First-principles data

With DFT-HSE06, we obtain for MgCu2SiSeTe3 in Cm a volume of 26.5 Å³ per atom.
With DFT-r2SCAN, we obtain for scandium monogermanide (ScGe) in Cmcm, orthorhombic (+1.6% biaxial strain parallel to (001)) a volume of 19.5 Å³ per atom.
With PET-OMAD-S (machine-learned potential), we obtain for HgGa2Se2 in R-3m, rhombohedral (remark: doubtful: it relaxed to a cell whose proportions differ from the given one's by over 8%) a volume of 26.0 Å³ per atom.
Calculations on In2AlP3 in P-3m1 with DFT-PBEsol yield a resistivity times mean free path, ρλ (along c) of 10.88 10⁻¹⁶ Ω m².
With DFT-PBEsol, we obtain for V6MoW3 in Amm2, orthorhombic (in the unit cell of Nb6MoW3) a lowest optical phonon at the zone centre (negative if imaginary) of 51.02 cm⁻¹.
With SCAN+rVV10, we obtain for HfZrCuZn in P4mm, tetragonal a theoretical band gap of 0.00 eV.
With PET-OMat-S (machine-learned potential), we obtain for TiFeNiAl in F-43m, cubic (+4.5% biaxial strain parallel to (001)) a lowest optical phonon at the zone centre (negative if imaginary) of 176.3 cm⁻¹.
With HSEsol, we obtain for AgAl3 in Pmmm a density of states within about 0.2 eV of the Fermi level of 0.278 states/eV per atom.
With DFT-r2SCAN, we obtain for HfZrMo2Si2 in Cm, monoclinic a density of 8.695 g/cm³, a mean distance to the nearest neighbour of 2.616 Å, a lattice constant a of 8.785 Å, a lattice constant b of 5.109 Å, a lattice constant c of 6.163 Å and a β of the conventional cell of 134.4 °.
Calculations on CsNaI2 in P4/nmm, tetragonal with r²SCAN+D4 (remark: without LO-TO splitting) yield a highest zone-center phonon of 188 cm⁻¹.
With r²SCAN+D3(BJ)-ATM, we obtain for Rb2TlSbO4 in Imm2, orthorhombic (in the unit cell of Rb2TlPO4) a lowest optical phonon at the zone centre (negative if imaginary) of 25.11 cm⁻¹, a mean electronic relative permittivity of 3.732 and a long-wavelength refractive index (mean over directions) of 1.932.
Calculations on rock-salt titanium(III) nitride in Fm-3m, cubic (+2% biaxial strain parallel to (111), zero out-of-plane strain) with DFT-r2SCAN yield a density of states within about 0.2 eV of the Fermi level of 0.433 states/eV per atom, a mean Fermi velocity of 6.892 10⁵ m/s, an energy relative to the unstrained cell of 16.10 meV/atom and a mean in-plane stress, positive in tension of 13.05 GPa.
With DFT-r2SCAN, we obtain for NiCuIn4 in P4/mmm (at 1.5 GPa) a change in volume of -1.722 %.
With DFT-r2SCAN, we obtain for HfZrSi2O8 in I-4m2, tetragonal a volume of 10.9 Å³ per atom.
With HSEsol, we obtain for Ca2PbWO6 in C2/m, monoclinic a bulk modulus of 119 GPa.
With DFT-HSE06, we obtain for indium(II) sulfide (InS) in Pnnm, orthorhombic (-3% biaxial strain parallel to (010)) (remark: doubtful: the result may owe much to the strain of another method's geometry) a theoretical smallest direct gap of 2.391 eV. As measured, unstrained InS (orthorhombic, Pnnm) has a smallest direct gap of 2.58 eV (single crystal, 10 K, optical absorption).
With DFT-r2SCAN, we obtain for NaIrSe2 in P-3m1 a hole mass (harmonic mean over directions) of 0.954 m_e.
With GW (G0W0@HSE06), we obtain for CaCu2Se2 in P-3m1, trigonal a theoretical band gap of 1.76 eV.
Calculations on scheelite lutetium vanadate (+1.2% biaxial strain parallel to (110)) with DFT-r2SCAN yield an energy relative to the unstrained cell of 2.496 meV/atom and a mean in-plane stress, positive in tension of 2.939 GPa.
Calculations on RhAg2 in I4/mmm, tetragonal with DFT-HSE06 yield a volume of 16.4 Å³ per atom.
Calculations on Ca3In2Ge in Cmmm with BEEF-vdW yield a formation energy of -0.49 eV per atom.
With DFT-r2SCAN, we obtain for SrRh2Sn2 in I4/mmm (on the lattice of SrAg2Sn2) a theoretical band gap of 0.00 eV.
With SOGGA, we obtain for plutonium(III) chloride (PuCl3) in P63/m, hexagonal (+3% biaxial strain parallel to (0001)) a magnetic moment of 1.25 μB per atom.
With r²SCAN-L, we obtain for NbSi5C4Ge2 in P3m1 a formation energy of 0.21 eV per atom.
Calculations on NiLa3O in Pm-3m, cubic with SG4 yield a density of states within about 0.2 eV of the Fermi level of 1.280 states/eV per atom.
Calculations on hydrogen (H) in Pa-3, cubic (P = 3 GPa) with RS-DDH yield a theoretical smallest direct gap of 14.32 eV. When H2 (solid, P63/mmc) at ambient pressure is measured, the band gap is 15.0 eV (solid molecular hydrogen).
With MACE-MPA-0 (machine-learned potential), we obtain for PbTe in P63/mmc (-1.2% biaxial strain in the (11-20) plane) (remark: without LO-TO splitting) a highest zone-center phonon of 100 cm⁻¹. Experiment gives unstrained PbTe (Fm-3m) a highest zone-centre phonon of 31.69 cm⁻¹ (300 K, zone-centre TO phonon).
Calculations on AgLiTe in Pnma, orthorhombic with DFT (LDA) yield a volume of 20.4 Å³ per atom.
Calculations on Sc2CH2 in P-3m1 (+0.5% biaxial strain in the (0001) plane) with PET-OMat-S (machine-learned potential) yield an energy relative to the unstrained cell of 0.412 meV/atom and a mean in-plane stress, positive in tension of 1.223 GPa.
Calculations on Pt3In2Cu in P-3m1 (on the lattice of Pt3Ag2Cu) with DFT-HSE06 yield a density of states within about 0.2 eV of the Fermi level of 0.433 states/eV per atom.
With MACE-MPA-0 (machine-learned potential), we obtain for CrNi2Pd in P4/mmm a shear modulus (Hill average) of 96.62 GPa, a Young's modulus (Hill average) of 243.7 GPa, an elastic constant C11 of 267.6 GPa, an elastic constant C12 of 124.7 GPa, an elastic constant C13 of 126.5 GPa and an elastic constant C33 of 241.7 GPa.
Calculations on BaAl2O4 in Ama2 with r²SCAN+D4 yield a formation energy of -3.36 eV per atom. When BaAl2O4 (P63) is measured, the formation enthalpy is -2326 kJ/mol, or -3.444 eV/atom.